| Crystal | Symmetry | System | Method | Remark | Result | lab value |
|---|---|---|---|---|---|---|
| HgHfCl₆ | R-3, rhombohedral | - | HSE06 hybrid DFT | - | calculated minimum direct band gap 3.448 eV | - |
| TiRuAl₂ | Fm-3m, cubic | - | r2SCAN meta-GGA | - | theoretical density 5.825 g/cm^3; average nearest-neighbor distance 2.658 angstrom; length of lattice vector a 6.139 angstrom; average Ru-site bond length (8 nearest neighbors) 2.658 angstrom | - |
| CsRb2KH4 | P4/mmm | -1.5% biaxial strain in the (001) plane | DFT (PBEsol) | - | lowest optical phonon frequency at Γ (imaginary shown as negative) 40.33 cm⁻¹ | - |
| SiO2 | Ibam | -2.4% uniaxial strain along [100] | non-SCC DFTB (tight binding) | - | cell volume per atom 13 A^3/atom | unstrained SiO2 (P3221): volume = 12.56 Å³/atom (diffraction) |
| Na₂RuI₆ | R-3, rhombohedral | - | HSE06 hybrid DFT | - | harmonic mean of the directional hole effective masses 0.500 m0; largest atomic spin magnetic moment 1.769 Bohr magnetons | - |
| LaYAuPd | F-43m | - | PET-OMat-S (machine-learned potential) | - | cell volume per atom 24 A^3/atom | - |
| Au₂Pd₂SnSb | R3m, rhombohedral | - | DFT (PBEsol) | - | heat of formation -0.1 eV/atom | - |
| Ta3WMo2 | P4/mmm | - | DFT (PBEsol) | - | ρλ perpendicular to the c-axis 6.622 10⁻¹⁶ Ω m²; ρ0λ along c 7.871 10⁻¹⁶ Ω m²; νH 0.351; polycrystalline P-wave velocity 4.840 km s⁻¹; polycrystalline transverse sound velocity 2.321 km s⁻¹; θD from elastic constants 306.0 K | - |
| InC₃O₆H₃ | R3m, rhombohedral | - | r2SCAN meta-GGA | - | electron effective mass 0.61 m0 | - |
| HfFe5 | F-43m | at 7.5 GPa | DFT (PBEsol) | - | D(E) averaged from about 0.2 eV below to about 0.2 eV above EF 0.980 states/eV per atom; spin polarization near EF -24.98 %; largest atomic spin magnetic moment 2.764 Bohr magnetons | - |
| ordered MgSn₀.₅Si₀.₅N₂ | I-42m, tetragonal | -4.5% uniaxial strain along [100] | PET-OMat-S+D3(BJ) (machine-learned potential) | - | E(ε) − E(0) 6.962 meV per atom; uniaxial stress σ (positive in tension) -3.859 GPa | - |
| ordered GaP₀.₂As₀.₄Sb₀.₄ | Imm2, orthorhombic | on the lattice of In5PAs2Sb2 | DFT (PBEsol) | - | lowest optical phonon frequency at Γ (imaginary shown as negative) 53.60 cm⁻¹ | - |
| TiPt2Cu | I4/mmm | - | DFT (PBEsol) | - | stiffness matrix element C13 187.1 GPa; stiffness matrix element C33 324.9 GPa; stiffness matrix element C44 122.6 GPa; ħω_p (directional average) 4.842 eV; intraband plasma energy for polarisation parallel to the basal plane 4.043 eV; free-carrier plasma energy in the c direction 6.136 eV | - |
| BaHgO₂ | P6₃/mmc, hexagonal | - | DFT (PBEsol) | - | calculated energy gap 2.5 eV | - |
| Zr₂Ni₂Sn | Cmmm, orthorhombic | +0.75% biaxial strain in the (010) plane | HSE06 hybrid DFT | - | calculated energy gap 0.0 eV | - |
| ordered Pb₂ZnS₁.₅Se₁.₅ | C2/m, monoclinic | - | MACE-MPA-0 (machine-learned potential) | without LO-TO splitting | ω_max(Γ) 260 cm⁻¹ | - |
| TiMoSi₂ | C2/m, monoclinic | - | PET-MAD-S 1.6 (machine-learned potential) | - | lowest optical phonon frequency at Γ (imaginary shown as negative) -138.1 cm⁻¹ | - |
| ZrSnO4 | I-4m2 | +2.4% biaxial strain in the (001) plane, other dimensions held | DFT (PBEsol) | - | lowest optical phonon frequency at Γ (imaginary shown as negative) 133.4 cm⁻¹ | - |
| Mg₂Hg₄TeSSe₄ | C2/m, monoclinic | - | PET-MAD-S 1.6 (machine-learned potential) | - | lowest optical phonon frequency at Γ (imaginary shown as negative) -89.70 cm⁻¹ | - |
| TiNbO4 | I-4m2 | +2% uniaxial strain along [001] | r2SCAN-L | - | cell volume per atom 13 A^3/atom | - |
| Ca₂IrGaN | P4/mmm, tetragonal | - | DFT-LDA | - | cell volume per atom 18 A^3/atom | - |
| Ca3AlGa2Si2NbO14 | C2 | - | DFT (PBEsol) | - | Voigt–Reuss–Hill shear modulus 38.46 GPa; Hill-averaged Young's modulus 103.0 GPa; maximum phonon frequency at Γ (simulation cell) 973.8 cm⁻¹; excess enthalpy over a mechanical mixture of P321 Ca₃Al₃Si₂NbO₁₄ and P321 Ca₃Ga₃Si₂NbO₁₄ 0.397 meV per atom; νH 0.340; polycrystalline P-wave velocity 6.335 km s⁻¹ | - |
| YInO₂S | P4mm, tetragonal | - | DFT (PBEsol) | - | heat of formation -2.3 eV/atom | - |
| Cd₃Ga₃Te₂SeI₃ | P31m, trigonal | - | PET-OMat-S+D3(BJ) (machine-learned potential) | - | stiffness matrix element C44 8.92 GPa; νH 0.264 | - |